- half-Heusler ErNiSb, -2.25% (001) biaxial strain, out-of-plane dimension fixed: MACE-MPA-0 (machine-learned potential) strain-induced change in total energy 17.10 meV atom⁻¹, mean in-plane stress (negative in compression) -6.107 GPa
- CoNiO2 [P2/m], -3% (010) biaxial strain, out-of-plane dimension fixed: CHGNet 0.3.0 (machine-learned potential) (remark: doubtful) strain-induced change in total energy 15.62 meV atom⁻¹, mean in-plane stress (negative in compression) -9.550 GPa
- In3SbP2 [I-4m2], biaxially strained by -1% in the (110) plane: DFT-PBE lattice constant a 4.398 Å, lattice constant c 18.21 Å, ρ 4.979 g/cm3, mean nearest-neighbour distance 2.643 Å, distance from phosphorus to the closest atom in its first coordination shell 2.610 Å, longest P bond length in the first coordination shell 2.613 Å
- Fe2CuNi [P3m1]: LAK average DOS within approximately ±0.2 eV of the Fermi level 0.636 states/eV per atom, Fermi-surface average of v_F 3.709 10⁵ m/s, spin polarisation of the electronic states near the Fermi level -61.06 %, largest local magnetic moment (spin contribution) 2.912 μ_B
- SrBa2F6 [P-3m1]: optB88-vdW conduction-band effective mass 0.48 m_0
- NbTaSi2 [Pmm2], uniaxial strain ε = -3% along [001]: DFT-PBEsol lattice constant a 3.278 Å, lattice constant b 3.994 Å, lattice constant c 4.712 Å, ρ 8.886 g/cm3, mean nearest-neighbour distance 2.645 Å, distance from tantalum to the closest atom in its first coordination shell 2.644 Å
- MgSnZn2O4 [C2/m]: DFT-r2SCAN formation energy from the elements -1.63 eV atom⁻¹
- WNi2RuSi4 [Pm], at 6 GPa: DFT-PBEsol average DOS within approximately ±0.2 eV of the Fermi level 0.368 states/eV per atom
- CSi9 [I-4m2]: GFN1-xTB (tight binding) (remark: doubtful: so small a gap may close between the k-points) calculated band-gap energy 0.10 eV
- half-Heusler YNiBi [F-43m]: DFT-PBEsol shear modulus (VRH average) 55.16 GPa, Hill-averaged Young's modulus 137.5 GPa, C11 184.8 GPa, C12 43.19 GPa, C44 46.63 GPa, Poisson's ratio (Voigt–Reuss–Hill average) 0.246
- 4H-SnS2 [P63mc], +1.6% biaxial strain in the (0001) plane, other dimensions held: PBE+D3(BJ) (remark: without LO-TO splitting) top zone-centre optical mode 338 cm^-1 [observed: unstrained SnS2 (P-3m1): highest zone-centre phonon 339 cm⁻¹ (single crystal, room-temperature far-infrared reflectivity)]
- CsHgSb [P63/mmc]: DFT (LDA) lowest ω_opt(Γ) (< 0 if imaginary) 24.80 cm^-1